{"formula": "TaSe2Br2", "sg": "#12", "xc": "r2SCAN+rVV10", "net magnetic moment μ [μB/atom]": 0.00}
{"formula": "HgNH2Cl", "sg": "#51", "xc": "r2SCAN+rVV10", "mass per unit volume [g/cm³]": 5.60, "energy above the lowest-energy combination of other phases [meV per atom]": 124, "E_coh [eV atom⁻¹]": 2.76, "experimental value": "HgNH2Cl (Pmm2): density = 5.7 g/cm³ (powder, direct density measurement)"}
{"formula": "PtTiSi", "sg": "#62", "xc": "DFT (r2SCAN)", "hyperbolic bandwidth [eV]": 0.00, "chroma C*": 1, "L* value": 77, "a* (CIE 1976 L*a*b*)": 1, "CIELAB b*": 1, "total solar absorptance of a smooth, flat surface [%]": 45}
{"formula": "AuAgCl4", "sg": "#82", "xc": "optB86b-vdW", "E_form [eV atom⁻¹]": -0.48}
{"formula": "MgAg5Zn4", "sg": "P21", "xc": "DFT (r2SCAN)", "E_form [eV atom⁻¹]": -0.10}
{"formula": "CoZr2", "sg": "#140", "xc": "DFT (PBEsol)", "E_form [eV atom⁻¹]": -0.28, "experimental value": "formation enthalpy = -79.3 kJ/mol (by direct synthesis calorimetry)"}
{"formula": "Sr2(S2O7)(SO4)", "sg": "P1", "xc": "r2SCAN+rVV10", "E_form [eV atom⁻¹]": -2.14}
{"formula": "Rh2LiP", "sg": "#225", "xc": "DFT (r2SCAN)", "mean linear thermal expansion coefficient at 300 K within the full quasi-harmonic approximation (r2SCAN) [ppm/°C]": 14.9, "degree of cancellation of the positive CTE contribution by negative thermal expansion (NTE) modes at T = 300 K, calculated with r2SCAN [%]": 0.0}